Computed values

crystal; space group; system; method; remark; result; measured
Li7TaO6; R3; Ir substituting for Ta, 1 in 4; DFT-LDA; -; "calculated widest gap near the Fermi level 2.604 eV; calculated gap between filled and empty levels 0.000 eV"; -
Ti2GaGe3; Pm; -; r2SCAN meta-GGA; -; calculated band gap 0.0 eV; -
gadolinium chromate(V); -; (110)-cut slab, ca. 10 Å thick, outermost oxygen exchanged for selenium; DFT (PBEsol); -; "mean distance to the nearest neighbour 1.885 Å; height between the outermost atoms 10.83 Å; distance from a replaced site to the nearest atom of the rest of the film 2.217 Å"; -
Sc5Ir4In; P4/mmm; (110) surface, 6.6 Å film; vdW-DF2; -; calculated band gap 0.0 eV; -
Cr5S8; C2/m; P substituting for S (site 2 of 3), 1 in 16; DFT (PBEsol); not the ground state; "density of states within about 0.4 eV of the Fermi level 0.528 states/eV per atom; spin polarisation near the Fermi level 24.84 %; net spin moment of the cell 21.96 μB; largest spin moment on one atom 2.383 μB"; -
RhNbO4; P2/c; -; HSE06 hybrid DFT; -; calculated smallest direct gap 2.203 eV; -
Mg6RhAg; I4/mmm; neutral missing Ag atom (VAg), 72-atom supercell, referenced to the pure elements; PET-OMat-S (machine-learned potential); -; formation energy 0.5 eV; -
orthorhombic copper germanate; -; Ni dopant on a Cu site (NiCu), 1 of 6 replaced; HSE06 hybrid DFT; not the ground state; "calculated widest gap near the Fermi level 3.148 eV; calculated gap between filled and empty levels 3.148 eV; net spin moment of the cell 7 μB; largest spin moment on one atom 1.747 μB"; undoped CuGeO3 (Pmma): optical gap 3.5 eV (roughly, at an unstated temperature, from the absorption edge)
Mn5Co (100) surface; Cmmm; film 3.5 angstroms in thickness; DFT (PBEsol); -; work function 3.9 eV; -
CaMg3Bi3; R-3; neutral Ca-on-Mg antisite defect (CaMg), periodic cell with 28 atoms; DFT (PBEsol); -; density of states within about 0.4 eV of the Fermi level 0.508 states/eV per atom; -
Ga2Al2BAs5; R3m; neutral Ga vacancy (site 2 of 2), 40-atom cell, from the pure elements; r2SCAN meta-GGA; doubtful; formation energy 3.2 eV; -
Pd13Ni2; P-1; -; HSE06 hybrid DFT; -; magnetic moment 0.5 μB/atom; -
Y7Pt2Se2 (010) surface; Imm2; film 7.5 angstroms in thickness; HSE12; -; work function 3.6 eV; -
ordered Sc2S2.5Se0.5; C2/m; -; HSE06 hybrid DFT; -; shortest distance between two atoms 2.448 Å; -
Sc3Pt2In (101) surface; P4/mmm; film 12.6 angstroms in thickness; HSE06 hybrid DFT; doubtful: it includes the strain energy of another functional's geometry; surface energy 1.5 J/m2; -
Fr2CuF5; P4/mmm; neutral Fr vacancy, 32-atom cell; HSE06 hybrid DFT; -; "density of states within about 0.4 eV of the Fermi level 0.180 states/eV per atom; spin polarisation near the Fermi level 96.68 %; net spin moment of the cell 7 μB; largest spin moment on one atom 1.214 μB"; -
CuIn3As2Te2; P-4m2; Mn substituting for Cu, 1 in 4; r2SCAN meta-GGA; -; "lattice constant a 4.422 Å; lattice constant c 12.32 Å; mean distance from the doped site to its 4 nearest neighbours 2.721 Å; change in volume per atom 2.140 %"; -
ordered In0.25Al0.75P0.5As0.5; Amm2; neutral missing As atom (VAs) (next to 2 Al and 2 In), periodic cell with 32 atoms; r2SCAN meta-GGA; -; "mean outward shift of the defect site's first shell of neighbours -0.205 Å; largest shift of a host atom 0.530 Å"; -
AlB2-type yttrium diboride; P6/mmm; -; AM05; -; volume 12 Å³/atom; volume 12.12 Å³/atom (diffraction)
SrRhF6; R-3m; -; r2SCAN+D3(BJ); -; largest spin moment on one atom 0.595 μB; -
SrBi2O6; P-31m; Se substituting for O, 1 in 18; SevenNet-l3i5 (machine-learned potential); -; substitution energy 1.9 eV; -
SrPt2CuSi2; P-3m1; -; DFT (PBEsol); -; formation energy -0.8 eV/atom; -
LaAg2Si2 (100) surface; I4/mmm; film 8.5 angstroms in thickness; r2SCAN meta-GGA; -; surface energy 1.4 J/m2; -
Sc7MoN8; P4/mmm; far pair; HSE06 hybrid DFT; doubtful: it includes the strain energy of another functional's geometry; interaction energy of the pair (negative for attraction) -0.608 eV; -